DFT results

We ran r2SCAN+rVV10 on Na7BiSn2O10 (space group C2) and found that its ΔEf is -1.77 eV per atom.
We ran r2SCAN+rVV10 on Ta(CN2)N (space group P-6m2) and found that its magnetization M is 0.00 μB/atom.
We ran r2SCAN+U on CoFe3In4O12 (space group P63/mmc) and found that its volume per atom is 11.7 Å³ per atom.
When CdSiN2 (space group Pna21) is calculated with HSE06, the ΔEf is -0.61 eV per atom.
We ran r2SCAN on SrLaAlTiO6(110) surface (space group F-43m) (remark: may be polar) and found that its surface energy γ is 4.16 J/m^2.
When AuSbTe3 (space group P1) is calculated with r2SCAN+rVV10, the ΔEf is -0.09 eV per atom.
When Th8SbAs3O4N4 (space group P3m1) is calculated with r2SCAN+rVV10, the theoretical energy band gap is 0.81 eV.
We ran r2SCAN+rVV10 on Fe2CuAuP2 (space group P4mm) and found that its volume per atom is 12.7 Å³ per atom.
We ran r2SCAN on manganese(II) molybdate (MnMoO4) (space group Pnma) and found that its volume per atom is 14.0 Å³ per atom. In the lab, MnMoO4 (C2/m) shows a volume of 14.23 Å³/atom (diffraction).
We ran r2SCAN on Mn2FeGa (space group Cmcm) and found that its B0 is 113 GPa.
We ran r2SCAN on WMo3N8 (space group P-6m2) and found that its B0 is 357 GPa.
We ran r2SCAN on Tl3CdNi4O14 (space group R-3m) (remark: the magnetic order is undecided) and found that its largest atomic magnetic moment is 0.12 μ_B, its μ0M is 0.05 T and its magnitude of the spin polarization at the Fermi level is 98 %.
When CdSb4Te4 (space group P-3m1) is calculated with r2SCAN+D4, the B0 is 35 GPa.
When Y2Co2Se5 (space group P-4m2) is calculated with r2SCAN+rVV10, the magnetization M is 0.00 μB/atom.
When Mn2TcO6 (space group P-31m) is calculated with r2SCAN, the elastic shear modulus is 140 GPa and the Young's modulus is 355 GPa.
When MoMn2 (space group P63/mmc) (double counting: fixed, bands: r2scan, kelvin: 600) is calculated with r2SCAN+DMFT at 600 K with a fixed double counting, the share of the density of states projected onto magnetic ions at the poorer gap edge in dynamical mean-field theory (0 if there is no gap or a wide band sets it) is 0.00 %.
We ran r2SCAN on W3Ru3Cd (space group Pbcm) and found that its volume per atom is 15.6 Å³ per atom.
When Mn6TeO12 (space group R-3) is calculated with HSE06, the theoretical energy band gap is 2.06 eV.
When Ta7C (space group C2/m) is calculated with r2SCAN, the ΔEf is -0.22 eV per atom.
When BaZrSnO5 (space group R3m) is calculated with r2SCAN, the volume per atom is 14.0 Å³ per atom.
We ran HSE06 on CaZn3Fe8O16 (space group C2) and found that its theoretical smallest direct gap is 3.13 eV, its D_calc is 5.07 g/cm3 and its ΔE vs. competing phases is 24 meV/atom.
When Ir4B (space group P63/mmc) is calculated with r2SCAN, the volume per atom is 12.8 Å³ per atom.
We ran r2SCAN on Rh2Sn6Ge (space group Pcca) and found that its D_calc is 8.27 g/cm3, its ΔE vs. competing phases is 72 meV/atom, its cohesive energy (E_coh) is 4.01 eV per atom and its N(EF) is 0.33 per eV per atom.
When Bi2Sn3Te2S4 (space group R-3m) is calculated with r2SCAN+rVV10, the theoretical smallest direct gap is 0.09 eV.
When Ag2ZnSn(001) surface (space group P4/mmm) is calculated with r2SCAN+rVV10, the work function φ is 4.48 eV.
We ran r2SCAN+rVV10 on Sc2(SeO3)3 (space group R3m) and found that its volume per atom is 15.4 Å³ per atom. Measurements on Sc2(SeO3)3 (P63/m) find a volume of 15.68 Å³/atom (diffraction).
We ran r2SCAN+rVV10 on In2Sn2O5 (space group P21/c) and found that its D_calc is 6.68 g/cm3, its ΔE vs. competing phases is 53 meV/atom, its cohesive energy (E_coh) is 4.60 eV per atom and its N(EF) is 0.02 per eV per atom.
We ran r2SCAN on ZrNb2Fe4Ni (space group R3m) (remark: the magnetic order is undecided) and found that its largest atomic magnetic moment is 2.63 μ_B, its μ0M is 0.00 T, its magnitude of the spin polarization at the Fermi level is 0.00 % and its energy of the lowest non-ferromagnetic order relative to the ferromagnetic state is -1 meV per magnetic atom.
We ran HSE06 on MnTcO3 (space group R3c) and found that its theoretical energy band gap is 2.49 eV.
We ran r2SCAN on CrCoP (space group P-62m) and found that its D_calc is 6.85 g/cm3, its ΔE vs. competing phases is 15 meV/atom, its cohesive energy (E_coh) is 4.41 eV per atom and its N(EF) is 0.68 per eV per atom.
When B3 magnesium selenide is calculated with r2SCAN+rVV10, the volume per atom is 26.1 Å³ per atom.
We ran r2SCAN on triiron nitride (Fe3N) (space group C2221) and found that its volume per atom is 10.5 Å³ per atom. As measured, Fe3N (P6322) has a volume of 10.58 Å³/atom (diffraction).